Computed values

crystal & space group & case & theory & remark & result & experiment \\
\hline
Na₃SrB₅O₁₀ & P-1 & - & r2SCAN & - & high-frequency dielectric constant ε_∞ 2.44 & - \\
Sr₃TcN₃ & Cmcm & - & PBEsol & - & mean atomic volume 18.1 Å³ per atom & - \\
RbBF₄ & F-43m & - & r2SCAN & without LO-TO splitting & maximum zone-center phonon frequency (no LO-TO splitting) 1066 cm^-1 & - \\
TbMgNi2 & Fm-3m & - & r2SCAN & - & D_calc 7.52 g/cm^3; DOS at E_F 0.694 per eV per atom & - \\
BaRhIrP₂ & I-4m2 & - & r2SCAN & - & mean atomic volume 19.9 Å³ per atom & - \\
CaPbF₆ & R-3 & - & HSE06 & - & theoretical E_g^dir 5.99 eV & - \\
NbP & P-6m2 & - & PET-MAD, harmonic (on a structure that the potential relaxed and DFT didn't) & - & lowest Γ-point optical phonon frequency from a machine-learned potential (negative if imaginary) 344 cm^-1; ML-potential frequency of the top Gamma-point phonon excluding the LO shift 351 cm^-1; minimum phonon frequency over cell-doubling q-points with a machine-learned interatomic potential (negative values denote imaginary frequencies) 144 cm^-1; wavenumber of the largest imaginary mode from a machine-learned force field (written as negative, 0 if absent) 0 cm^-1; highest phonon frequency from a machine-learned interatomic potential 392 cm^-1; mean phonon frequency ⟨ω⟩ (MLIP) 256 cm^-1 & NbP (non-centrosymmetric body-centred tetragonal (NbAs type), I41md): highest zone-centre phonon 389.2 cm⁻¹ (single crystal, 300 K, polarized micro-Raman) \\
CaY₂Al₂ & Pmmn & - & r2SCAN & - & site magnetic moment (max.) 0.11 Bohr magnetons; magnetic polarization J 0.01 T; magnitude of the spin polarisation of the Fermi-level density of states 17 %; ferromagnetic stabilization energy relative to the lowest competing magnetic order 29 meV per magnetic atom & - \\
PdBr₂ & Pnnm & temperature: 600, carriers: electrons, doping: 21 & strained cells' stresses (r²SCAN+rVV10) & - & longitudinal modulus C_L as entered in AMSET 29 GPa & - \\
HfGaAlSi & I-4m2 & - & r2SCAN & - & formation energy -0.36 eV atom⁻¹ & - \\
BaRh2Ga2 & I4/mmm & - & r²SCAN+rVV10 & - & D_calc 7.92 g/cm^3; signed distance to the hull of all other phases (positive above) 28 meV/atom; atomisation energy per atom 4.69 eV atom⁻¹; DOS at E_F 0.27 per eV per atom & - \\
hexagonal LaCl₃ & - & - & HSE06 & - & theoretical electronic band gap 5.78 eV & band gap 7.0 eV \\
Cd₃Ga₄MoO₁₂ & Ia-3 & - & an independent-particle absorption spectrum (r²SCAN, shifted to HSE06's gap) & - & Δn at 589 nm 0.000; refractive index at a wavelength of 589 nm 2.32; theoretical absorption onset relative to the band gap 0.08 eV & - \\
Cs₃BiBr₆ & P4₂/m & - & HSE06 & - & theoretical E_g^dir 4.35 eV; theoretical band gap including spin-orbit coupling 3.22 eV & - \\
CuI & P4/nmm & - & r²SCAN+rVV10, averaged at 300 K & - & average hole effective mass 0.76 m_e & CuI (F-43m): hole mass 1.4 m_e (from emission band temperature shift, exciton-electron collision emission) \\
ZnP2S3 & P-1 & - & HSE06 & - & theoretical E_g^dir 1.66 eV & - \\